r2SCAN+rVV10 gives Ag2HgSnTe4 [P-42m, #111] a bulk modulus B of 44 GPa.

DFT-r2SCAN gives V4Cd2C3 [P-3m1, #164] a ρ_calc of 7.14 g/cm³, an E_hull (compound itself excluded from the hull) of 70 meV atom⁻¹, a cohesive energy of the solid of 5.27 eV/atom and a N(EF) of 0.53 per eV per atom.

vdW-DF3-opt2 predicts that Nb3Si2S6F6 [Cm, #8] has a ρ_calc of 3.42 g/cm³, an E_hull (compound itself excluded from the hull) of 57 meV atom⁻¹ and a N(EF) of 0.27 per eV per atom.

r2SCAN+rVV10 gives LiCa2InAs2Te [C2/m, #12] a net spin moment of 0.0 μB/atom.

DFT-PBEsol predicts that a dilute O impurity in Sc6Hf2N7 [P-3m1, #164] has a ΔH_sol(O on N site) of -7.39 eV, a N-site substitutional solution enthalpy of O at solute saturation of -0.77 eV and an O_N defect relaxation volume ΔV_rel of -0.9 Å3.

r2SCAN+rVV10 predicts that skutterudite iridium triantimonide (100) has a work function Φ of 4.6 eV.

DFT-r2SCAN predicts that rhombohedral erbium oxyfluoride (0001) has a γ_surf of 0.6 J m⁻².

the study of a defect (r2SCAN, along one configuration coordinate) gives a phosphorus atom occupying a sulfur lattice site (P_S) in K2PdSi5S12 [P4/mbm, #127] a Huang–Rhys parameter S of the defect center of 6.3.

r2SCAN+rVV10 predicts that Li3SbSe4 (010) [Pmn21, #31] has a VBM depth below vacuum of 6.2 eV.

Experimentally, LiGaTe2 (I-42d) has a band gap of 2.31 eV (chalcopyrite) and a band gap of 2.41 eV. DFT-HSE06 gives chalcopyrite lithium gallium telluride a calculated direct band gap of 2.57 eV and a bandgap calculated with spin–orbit coupling (SOC) of 2.22 eV.

r2SCAN+rVV10 predicts that the (12-32) surface of In9Sn7OTe15 [R3m] has a γ_surf of 0.4 J m⁻².

DFT-r2SCAN gives HfGeO4 [I41/amd] an elastic shear modulus of 95 GPa and an elastic modulus (E) of 250 GPa.